Computed values

DFT-HSE06 predicts that BeS (F4̄3m, No. 216) (with the lattice vectors of BeSe) has a theoretical Eg of 4.44 eV. Experiment gives unstrained BeS (F-43m) a band gap of 5.5 eV. GW (G₀W₀@PBE) gives Rb₂Mg₂SbBi (P4mm, No. 99) (under uniaxial strain of -2% in the [001] direction) a theoretical Eg of 1.07 eV. SCAN gives Ag₂CuSn (Pmn2₁, No. 31) (at 10 GPa) a theoretical Eg of 0.00 eV. DFT-r2SCAN predicts that Li₂SbAsO₆ (R3̄, No. 148) (R3̄ atomic arrangement with 100% mixed pairs) has a theoretical Eg of 4.01 eV. HSE06@PBE gives ZnSnPAs (I212121) (+1% biaxial strain in the (001) plane) a theoretical Eg of 0.79 eV. DFT-PBEsol predicts that KTaS₃ (Pm3̄m, No. 221) has a theoretical Eg of 0.00 eV. DFT-r2SCAN predicts that ZnSnO₃ (R32, No. 155) (at 5 GPa) has a theoretical Eg of 2.00 eV. In experiments on ZnSnO3 (R-3) at ambient pressure, the band gap is 3.7 eV (powder, optical absorption). PBE0@PBE predicts that LiBSiS₄ (I4̄, No. 82) has a theoretical Eg of 4.66 eV. r2SCANh predicts that SnGe3 (P63mc) (remark: doubtful: the step to a band edge, which was taken from another method's bands, may not hold here) has a theoretical Eg of 0.00 eV. GW (G₀W₀@PBEsol) predicts that Na2H2OTe (Pm) (-3% uniaxial strain along [010]) has a theoretical Eg of 3.20 eV. DFT-PBEsol predicts that Sn3GeO8 (I-42m) has a theoretical Eg of 0.99 eV. HSE06@PBE gives Mg₂SiGeO₆ (Cm, No. 8) (+3.38% [010]/[100] shear strain) a theoretical Eg of 5.28 eV. DFT-PBEsol gives AgAuCuBi (P3m1, No. 156) a theoretical Eg of 0.00 eV. HSE06@PBE predicts that GeCSi₂O₈ (P3, No. 143) (at 15 GPa) has a theoretical Eg of 6.54 eV. HSE06@PBE predicts that an atomically thin sheet of GaTe has a theoretical Eg of 2.19 eV. DFT-PBEsol predicts that RhCo₇ (C2/m, No. 12) has a theoretical Eg of 0.00 eV.